Calculated properties

A Te atom occupying a Hg lattice site in α-mercury sulfide (1 out of 12) was studied in HLE16, where its theoretical maximum gap around the Fermi energy equals 1.000 eV and its theoretical energy gap between occupied and unoccupied states equals 1.000 eV. Experimentally, undoped HgS (cinnabar (alpha), P3121) has a band gap of 2.1 eV (direct).
Within HSE06 hybrid DFT, a Lu atom occupying a La lattice site in C2LaNaO6 (space group Pmc21) (1 out of 4) (remark: doubtful: the cell isn't fully relaxed) is found to have a theoretical maximum gap around the Fermi energy of 6.572 eV and a theoretical energy gap between occupied and unoccupied states of 6.572 eV.
A Cl atom occupying a Br lattice site in Br2IK (space group R-3m) (1 out of 14) was studied in DFT (PBEsol), where its theoretical maximum gap around the Fermi energy equals 1.810 eV and its theoretical energy gap between occupied and unoccupied states equals 1.810 eV.
Ba7Cl2F12 (space group P-6) was studied in HISS, where its theoretical maximum gap around the Fermi energy equals 8.272 eV and its theoretical energy gap between occupied and unoccupied states equals 8.272 eV.
Within rMS-RPBEl, I10RuY6 (space group P-1) is found to have a theoretical maximum gap around the Fermi energy of 1.387 eV and a theoretical energy gap between occupied and unoccupied states of 0.272 eV.
strontium aluminum niobate (space group Fm-3m) was studied in WC, where its theoretical maximum gap around the Fermi energy equals 3.030 eV and its theoretical energy gap between occupied and unoccupied states equals 3.030 eV.
Within HSE06 hybrid DFT, an Ag atom occupying a Zn lattice site (site 3 of 3) in Mo2O9Zn3 (space group P21/m) (1 out of 6) is found to have a theoretical maximum gap around the Fermi energy of 2.340 eV, a theoretical energy gap between occupied and unoccupied states of 2.326 eV, a net spin magnetic moment per cell of 1 μB and a largest local spin magnetic moment μ_spin of 0.543 μB.
ordered ZnSe0.5Te0.5 (space group P3m1) was studied in GAM, where its theoretical maximum gap around the Fermi energy equals 0.716 eV and its theoretical energy gap between occupied and unoccupied states equals 0.716 eV. When ZnSe0.5Te0.5 (alloy, F-43m) is measured, the band gap is 2.12 eV.
Within HSE06 hybrid DFT, an O atom occupying a S lattice site in AuGaS2 (space group R-3m) (1 out of 14) is found to have a theoretical maximum gap around the Fermi energy of 1.651 eV and a theoretical energy gap between occupied and unoccupied states of 1.651 eV.
Sc substituting for Zn in zinc-blende ZnS (space group F-43m) (1 in 27) was studied in CAM-B3LYP (remark: doubtful: the k-mesh, or the interpolation on it, may be too coarse), where its theoretical maximum gap around the Fermi energy equals 4.171 eV, its net spin magnetic moment per cell equals 1 μB and its largest local spin magnetic moment μ_spin equals 0.015 μB. Experimentally, undoped ZnS (sphalerite, F-43m) has a band gap of 3.6 eV.
Within r2SCAN meta-GGA, BaNiO2 (space group Cmcm) is found to have a theoretical maximum gap around the Fermi energy of 0.790 eV and a theoretical energy gap between occupied and unoccupied states of 0.790 eV.
A neutral In-on-Ga antisite (site 2 of 5) in InGa5P2As4 (space group Cm) (36-atom cell) was studied in HSE06 hybrid DFT, where its theoretical maximum gap around the Fermi energy equals 1.378 eV and its theoretical energy gap between occupied and unoccupied states equals 1.378 eV.
Within HSE06 hybrid DFT, a neutral S antisite on the P site in PRbS3 (space group Immm) (40-atom simulation cell) is found to have a theoretical maximum gap around the Fermi energy of 1.294 eV, a theoretical energy gap between occupied and unoccupied states of 1.240 eV, a net spin magnetic moment per cell of 1 μB and a largest local spin magnetic moment μ_spin of 0.228 μB.
lanthanum copper oxytelluride (space group P4/nmm) was studied in evGW@r2SCAN, where its theoretical maximum gap around the Fermi energy equals 2.917 eV and its theoretical energy gap between occupied and unoccupied states equals 2.917 eV. In experiments on LaCuOTe (P4/nmm), the band gap is 2.31 eV (298 K, bulk sample).
Within HISS, delafossite CuLaO2 (space group R-3m) is found to have a theoretical maximum gap around the Fermi energy of 4.384 eV and a theoretical energy gap between occupied and unoccupied states of 4.384 eV.
Within HSE06 hybrid DFT, SrTe3 (space group P-421m) is found to have a theoretical maximum gap around the Fermi energy of 1.282 eV and a theoretical energy gap between occupied and unoccupied states of 1.282 eV.
Cd4S6SeZn3 (space group C2) (intermediate pair) was studied in HSE06 hybrid DFT, where its theoretical maximum gap around the Fermi energy equals 2.234 eV, its theoretical energy gap between occupied and unoccupied states equals 2.234 eV and its E_int of the pair (< 0 for attraction) equals 0.004 eV.
Within HSE06 hybrid DFT, a Cd atom occupying an In lattice site in ordered In0.5Ga0.5As0.5Sb0.5 (space group P3m1) (1 out of 9) is found to have a theoretical maximum gap around the Fermi energy of 0.450 eV and a theoretical energy gap between occupied and unoccupied states of 0.000 eV.
A Hf atom occupying a Ta lattice site in K3Po2Se2Ta (space group Fmm2) (1 out of 4) was studied in HSE06 hybrid DFT, where its theoretical maximum gap around the Fermi energy equals 1.960 eV and its theoretical energy gap between occupied and unoccupied states equals 0.000 eV.
A Cl atom occupying an O lattice site (site 2 of 3) in MoO5Zr (space group C2/c) (1 out of 20) was studied in DD-r2SCANH (remark: doubtful), where its theoretical maximum gap around the Fermi energy equals 3.293 eV.
Bi10O12Se9Sn2 (space group P1) (close dopant pair) was studied in PBE0-1/3, where its theoretical maximum gap around the Fermi energy equals 2.961 eV and its theoretical energy gap between occupied and unoccupied states equals 2.961 eV.
A Se atom occupying a Cu lattice site in copper metasilicate (space group Pmma) (1 out of 8) was studied in r2SCAN-L (remark: not the ground state), where its theoretical maximum gap around the Fermi energy equals 1.795 eV and its theoretical energy gap between occupied and unoccupied states equals 0.411 eV. Measurements on undoped CuSiO3 (dehydrated dioptase, R-3) find a band gap of 3.52 eV (powder, 300 K, UV-VIS reflectance).
K2O6SnTe (space group R3) was studied in r2SCAN meta-GGA, where its theoretical maximum gap around the Fermi energy equals 3.326 eV and its theoretical energy gap between occupied and unoccupied states equals 3.326 eV.
Within PBE0, an I atom occupying a Br lattice site in Br4KPdRb (space group Pmmm) (1 out of 16) is found to have a theoretical maximum gap around the Fermi energy of 3.308 eV and a theoretical energy gap between occupied and unoccupied states of 3.308 eV.